Computed values

Crystal & Space group & Case & Functional & Remark & Result & observed \\
\hline
KYCl2Br2 & R3m & - & PET-OMat-S (machine-learned potential) & - & min. optical phonon freq. at Γ (imag. as negative) 45.34 cm⁻¹ & - \\
tetragonal SrLaGaO4 & I4mm, tetragonal & at the lattice parameters of SrLaAlO4 & DFT-r2SCAN & - & min. optical phonon freq. at Γ (imag. as negative) 119.7 cm⁻¹; average electronic part of the relative permittivity 4.204; zero-frequency electronic refractive index (directional average) 2.050; optical birefringence (extraordinary minus ordinary) 0.040 & unstrained SrLaGaO4 (tetragonal, I4/mmm): electronic permittivity 4.54 (along a, infrared reflectance); unstrained SrLaGaO4 (alloy, I4/mmm): refractive index 2.053 (along c, ellipsometry at 488 nm) \\
trigonal HgSbAs & P3m1, trigonal & - & DFT-r2SCAN & - & min. optical phonon freq. at Γ (imag. as negative) 46.04 cm⁻¹ & - \\
tetragonal FeIr2Ga3 & P4/mmm, tetragonal & - & DFT-r2SCAN & - & min. optical phonon freq. at Γ (imag. as negative) 68.51 cm⁻¹ & - \\
monoclinic Ni2AgCu5 & C2/m, monoclinic & - & EAM (force field) & - & min. optical phonon freq. at Γ (imag. as negative) 26.45 cm⁻¹ & - \\
orthorhombic CsMg2Cd2As3 & Pmmm, orthorhombic & - & PET-MAD-S 1.6+D3(BJ) (machine-learned potential) & - & min. optical phonon freq. at Γ (imag. as negative) 48.02 cm⁻¹ & - \\
tetragonal MgPd4Zn4 & I4/mmm, tetragonal & - & PET-OMat-S (machine-learned potential) & - & min. optical phonon freq. at Γ (imag. as negative) 100.6 cm⁻¹ & - \\
Ti6CO2 & P-31m & - & PET-MAD-S 1.6 (machine-learned potential) & - & min. optical phonon freq. at Γ (imag. as negative) 163.3 cm⁻¹ & - \\
Cu3Sc3SiSe8 & P-4 & - & PET-MAD-S 1.6 (machine-learned potential) & - & min. optical phonon freq. at Γ (imag. as negative) 31.06 cm⁻¹ & - \\
RbCrSe2 & R-3m & - & DFT-PBEsol & - & min. optical phonon freq. at Γ (imag. as negative) 75.32 cm⁻¹ & - \\
cubic NpAl3 & Pm-3m, cubic & +4.5% uniaxial deformation along [110] & DFT-r2SCAN & not the ground state; doubtful & min. optical phonon freq. at Γ (imag. as negative) 146.8 cm⁻¹ & - \\
hexagonal CaNi2Ga & P63/mmc, hexagonal & - & DFT-HSE06 & - & min. optical phonon freq. at Γ (imag. as negative) 44.23 cm⁻¹ & - \\
trigonal MgBe2Zn3Te6 & P3m1, trigonal & - & SevenNet-l3i5 (machine-learned potential) & - & min. optical phonon freq. at Γ (imag. as negative) 24.75 cm⁻¹ & - \\
monoclinic C15H7Cl2N4O2 & P21/c, monoclinic & at a pressure of 1 GPa & rVV10 & - & min. optical phonon freq. at Γ (imag. as negative) 27.63 cm⁻¹ & - \\
Ba2Au4InSi3 & P-4m2 & - & DFT-PBEsol & - & min. optical phonon freq. at Γ (imag. as negative) 38.32 cm⁻¹ & - \\
rhombohedral Sr2NaO2I & R-3m, rhombohedral & - & DFT-PBEsol & - & min. optical phonon freq. at Γ (imag. as negative) 43.81 cm⁻¹; average electronic part of the relative permittivity 3.814; zero-frequency electronic refractive index (directional average) 1.953 & - \\
tetragonal CaCu6Si2 & P4/mmm, tetragonal & - & DFT-HSE06 & - & min. optical phonon freq. at Γ (imag. as negative) 66.33 cm⁻¹ & - \\
GeSnSTe & I-4m2 & - & PET-OMat-S (machine-learned potential) & - & min. optical phonon freq. at Γ (imag. as negative) -150.4 cm⁻¹ & - \\
tetragonal Al3N2As & I-4m2, tetragonal & +1.5% equibiaxial strain in (001), other strain components zero & PET-OMAD-S (machine-learned potential) & - & min. optical phonon freq. at Γ (imag. as negative) 143.8 cm⁻¹ & - \\
trigonal BeMg2Se2Te & P3m1, trigonal & - & MACE-MPA-0 (machine-learned potential) & - & min. optical phonon freq. at Γ (imag. as negative) 47.16 cm⁻¹ & - \\
cubic Laves phase LaAl2 & - & - & DFT-PBEsol & - & min. optical phonon freq. at Γ (imag. as negative) 105.8 cm⁻¹ & - \\
Ga3AlSe3S & P3m1 & - & PET-MAD-S 1.6+D3(BJ) (machine-learned potential) & - & min. optical phonon freq. at Γ (imag. as negative) 13.51 cm⁻¹ & - \\
tetragonal Fe3Pt2Pd3 & P-4m2, tetragonal & - & EAM (force field) & - & min. optical phonon freq. at Γ (imag. as negative) 89.92 cm⁻¹ & - \\
monoclinic ZnAl2ZrN4 & Pm, monoclinic & - & MACE-MPA-0+D3(BJ) (machine-learned potential) & - & min. optical phonon freq. at Γ (imag. as negative) 115.4 cm⁻¹ & - \\